Calculated properties

RhTeI (R3m, no. 160) | HSE06+D3 | net magnetic moment μ: 0.0 μB/atom
K3SbSeS3 (R3c, no. 161) | r²SCAN+rVV10 | ε_s: 7
ZrCuBi (P4/nmm), (001) surface | r²SCAN+rVV10 | surface energy per unit area: 0.7 J m-2
SnGeTe2 (P6_3mc, no. 186) | r²SCAN+rVV10 | net magnetic moment μ: 0.0 μB/atom
Se8S (C2), (100) surface | r²SCAN+rVV10 | IP: 5.3 eV
NaAl(CN2)2 (Pnma, no. 62) | r²SCAN+rVV10 | enthalpy of formation: -0.6 eV per atom
CoNiBe3 (I4mm, no. 107) | phonons alone in r²SCAN, at 300 K | r2SCAN electron mean free path at 300 K: 19.7 nm
Ti6Sn7O26 (P-42_1m, no. 113) | r²SCAN | average volume per atom: 11 Å³ per atom
AcP (Fm-3m, no. 225) | r²SCAN+rVV10 | average volume per atom: 31 Å³ per atom
Ca2Sn3O8 (C2/m) | HSE06 | lattice thermal conductivity κ_a at 300 K (Boltzmann transport, HSE06 hybrid functional): 7.87 W m⁻¹ K⁻¹ | HSE06-BTE κ_l ∥ b at 300 K: 11.17 W m⁻¹ K⁻¹ | κ_L,c (300 K, BTE, HSE06): 12.60 W m⁻¹ K⁻¹ | phonon MFP at 50% of cumulative κ_L at 300 K from the HSE06 Boltzmann transport equation: 65.2 nm | average lattice thermal conductivity without isotope scattering at 300 K from the Boltzmann transport equation using HSE06: 10.42 W m⁻¹ K⁻¹ | relative weight of the four-phonon channel in the scattering of phonons that carry heat, from HSE06-based Boltzmann transport at 300 K: 3.1 %
InAl3Bi4 (I-42m, no. 121) | r²SCAN | net magnetic moment μ: 0.0 μB/atom
alpha-Al2O3, temperature: 300, bands: hse06, carriers: electrons, doping: 19 | AMSET (r²SCAN's bands fitted to HSE06's, with spin-orbit coupling) | S (AMSET, n_e = 10¹⁹ cm⁻³, T = 300 K): -163 μV K⁻¹ | n-type PF_max at 300 K calculated with AMSET: 6.1 μW/(cm K²) | AMSET-calculated best-axis power factor (PF) at 300 K, maximized over electron concentration: 6.2 μW/(cm K²) | AMSET peak σS² along the most favourable axis divided by σS² along the least favourable axis at equal n-type doping and 300 K: 1.1 | ZT at optimal n-type doping (T = 300 K, assumed κ_L): 0.18
Lu3As2Se (Immm, no. 71), (010) slab | r²SCAN | work function: 2.9 eV
NaYB8 (Cmmm, no. 65) | r²SCAN | average volume per atom: 10 Å³ per atom
NaB3Se5 (Pna2_1, no. 33), gap: HSE06, wavelength: 589, thickness: 500 | r²SCAN with independent particles and HSE06's gap | spread of the absorption onset energy E_onset between polarisations: 0.07 eV | linear absorption coefficient at a wavelength of 589 nm: 0.00 per μm | photovoltaic efficiency limit for an absorber thickness of 500 nm: 2.2 % | ion-clamped dielectric constant within the independent-particle approximation (IPA): 5.15 | ν_d: 11.8
KAuS (C2/m, no. 12) | HSE06 | theoretical minimum vertical gap between the valence and conduction bands: 2.66 eV | bandgap calculated with spin–orbit coupling (SOC): 2.51 eV
AgNbO3 (R3c) | QSGW with the vertex | vertex-corrected QSGW band gap: 3.90 eV | vertex-corrected QSGW direct band gap: 4.01 eV [measured: AgNbO3 (Pbcm): band gap = 2.8 eV (polycrystal, UV-vis absorption); AgNbO3 (phase not stated): band gap = 2.9 eV]
2H-AlP | HSE06 | average volume per atom: 21 Å³ per atom
PbGa2O5 (C2/c, no. 15), wavelength: 355, thickness: 2000, diameter: 80, bias: 5, gap: HSE06, bands: hse06 | HSE06, with r²SCAN's spin-orbit correction | theoretical photodiode band gap: 2.41 eV
Cs2PbGe (I-42d, no. 122) | r²SCANh | enthalpy of formation: -0.3 eV per atom
TaSi2 (I4/mmm) | r²SCAN | shear modulus: 154 GPa | E: 364 GPa [measured: TaSi2 (P6422): shear modulus = 151 GPa (295 K, resonant ultrasound spectroscopy), Young's modulus = 359 GPa (295 K, resonant ultrasound spectroscopy)]
Nb2Ge (Fddd) | r²SCAN with the coupling to phonons | γ (r2SCAN): 8.94 mJ/(mol K²)
SiNF7 (R3m, no. 160) | r²SCAN+rVV10 | crystal density: 2.04 g cm⁻³ | E_hull (compound itself excluded from the hull): 28 meV atom⁻¹ | atomization energy per atom: 3.84 eV per atom
CaMg2N2 (P-3m1, no. 164) | HSE06 | average volume per atom: 13 Å³ per atom